MoSeTe (P3̄m1), 2D form, 2-layer slab by HSE06@PBE -> conduction band minimum below the vacuum level 4.1 eV
epsilon-InSe (P6̄m2), 2D form, 3-layer slab by PBE0@PBE -> conduction band minimum below the vacuum level 4.2 eV [measured: InSe (layered, R3m): electron affinity 4.45 eV (few layers)]
ZrHfO₄ (Pc), neutral lithium at an interstitial site, 24-site supercell, all Δμ = 0 relative to the elemental phases by PBEsol (remark: doubtful: it includes the strain energy of another functional's geometry) -> E_form 0.9 eV
SnLi₂N₂ (P3̄m1) by MACE-MPA-0 (machine-learned potential) -> average volume per atom 10 A^3/atom
FeCo (Imma), (010) slab, t_film = 7.9 Å by PBEsol -> electronic density of states near the Fermi level (within about 0.2 eV) 0.879 states/eV per atom, spin polarisation in the vicinity of the Fermi level -62.42 %, largest on-site spin moment 2.750 μB
Zr₄PbSnBa₂O₁₂ (Amm2) by r²SCAN -> calculated density 6.530 g/cm³, average nearest-neighbor distance 2.163 Å, cell parameter a 8.325 Å, lattice constant b 8.363 Å, unit-cell parameter c 8.456 Å, average distance d_avg from Pb to the 4 nearest atoms 2.657 Å
Al₃Cu (Pm3̄m), (111) slab, t_film = 4.5 Å by LDA (remark: doubtful) -> electronic density of states near the Fermi level (within about 0.2 eV) 0.666 states/eV per atom
Ti₂Ni (Fm3̄m) by PBE -> electronic density of states near the Fermi level (within about 0.2 eV) 1.827 states/eV per atom, mean carrier speed at the Fermi energy 2.065 10⁵ m/s
Ti₃Si₃N₈ (P6̄), antimony replacing titanium, 1 out of 6 by r²SCAN -> computed width of the largest electronic gap close to E_F 2.198 eV, computed energy gap between occupied and unoccupied states 0.000 eV
Sn2GeSiO8 (I-4) by PBEsol -> average volume per atom 10 A^3/atom
LaSr, thin film exposing the (112̄0) face, thickness ~8 Å, Ba replacing the outermost Sr atoms by PBE -> electronic density of states near the Fermi level (within about 0.2 eV) 1.880 states/eV per atom
Cu₂ScN₂I (P6̄m2), (112̄0) slab, t_film = 6.5 Å by LDA -> computed bandgap energy 0.0 eV
BaMg2Tl (Fm-3m) by PBEsol -> E_f -0.1 eV atom⁻¹
K₃CsSeS₅ (Cm) by PBEsol -> average electron effective mass 0.61 m0
Bi₃SbSeTe₅ (Cm), 2D form, 1 monolayer by rVV10 -> energy of cleavage 0.4 J m⁻²
CsKH2F4 (I422) by PBE+D3 -> average volume per atom 17 A^3/atom